Q: What does HSE06 give for hexagonal Si3Ti5?
A: The total magnetic moment per atom is 0.1 μB/atom.

Experimentally, Bi (R-3m) has a C33 of 37 GPa (trigonal, single crystal, 298 K), a C44 of 11.5 GPa (trigonal, single crystal, 298 K) and a C66 of 19.4 GPa (single crystal, 301 K).
Q: What does PBEsol give for rhombohedral Bi (R-3m)?
A: The c33 is 43.6 GPa, the c44 is 16.5 GPa and the c66 is 27.7 GPa.

Q: What does RPBE give for CrF3 (R-3c, No. 167)?
A: The V/N is 13 Å³ per atom.

In the lab, AgInO2 (R-3m) shows a smallest direct gap of 3.0 eV (3-layer polytype, powder, diffuse reflectance).
Q: What does HSE06 with spin-orbit coupling give for delafossite AgInO2 (R-3m) (on the r2SCAN structure)?
A: The calculated lowest direct bandgap is 2.50 eV.

Q: What does BLYP give for distorted inverse spinel CuLiO4V (remark: it relaxed far from the starting structure)?
A: The E_form is -2.0 eV/atom.

Measurements on C (P63/mmc) find a = 2.461, c = 6.708 Å (graphite, 288 K, X-ray diffraction).
Q: What does LDA give for graphite (C) (P63/mmc, No. 194)?
A: The cell length a is 2.445 angstrom and the cell parameter along the c axis is 6.651 angstrom.

Q: What does HSEsol give for hexagonal La2O3 (P-3m1, No. 164)?
A: The isotropic shear modulus is 47.1 GPa, the isotropic Young's modulus is 126 GPa, the ν (polycrystalline) is 0.339, the c11 is 230 GPa, the c12 is 136 GPa and the c13 is 90.3 GPa.

Task: estimate the revPBE+D3 result for monoclinic Cu2GeS3 (Cc, No. 9).
Answer: c33 141 GPa, c44 27.0 GPa and c66 38.2 GPa

Experiment gives Sn3Zr5 (P63/mcm) a = 8.461 Å (Mn5Si3 type).
Q: What does vdW-DF3-opt2 give for Sn3Zr5 (P63/mcm, No. 193)?
A: The cell length a is 8.481 angstrom and the cell parameter along the c axis is 5.757 angstrom.

Task: estimate the r2SCAN+rVV10 result for hexagonal B2Hf.
Answer: c33 463 GPa, c44 274 GPa and c66 281 GPa

As measured, O4TaY (P2/c) has a formation enthalpy of -2067 kJ/mol, or -3.571 eV/atom (M' monoclinic, powder, 298 K, oxide melt solution calorimetry with literature oxide enthalpies).
Task: estimate the r2SCAN+rVV10, corrected for spin-orbit coupling result for M'-O4TaY.
Answer: E_form -3.6 eV/atom

As measured, Si2V (P6422) has a = 4.572, c = 6.373 Å (C40).
Q: What does r2SCAN give for hexagonal Si2V?
A: The cell length a is 4.530 angstrom and the cell parameter along the c axis is 6.325 angstrom.

In the lab, VN (Fm-3m) shows a band gap of 0 eV (NaCl type, a metal, no gap).
Task: estimate the MS2 result for rock-salt VN (Fm-3m).
Answer: calculated bandgap 0.0 eV

When B3CsGeO7 (Pna21) is measured, a = 9.542, b = 9.823, c = 7.009 Å (293 K, diffraction, on the paper's own axes).
Task: estimate the HSE06 result for B3CsGeO7 (Pna21, No. 33).
Answer: cell length a 9.616 angstrom, b 10.111 angstrom and cell parameter along the c axis 7.034 angstrom

In experiments on HoN (Fm-3m), the smallest direct gap is 1.48 eV (film, optical spectroscopy).
Task: estimate the r2SCANh result for B1 HoN (remark: 4f levels left out).
Answer: calculated bandgap 0.9 eV

In the lab, O3V2 (R-3c) shows a volume of 9.91 Å³/atom (diffraction).
Task: estimate the r2SCAN+D4 result for corundum-type O3V2.
Answer: V/N 10 Å³ per atom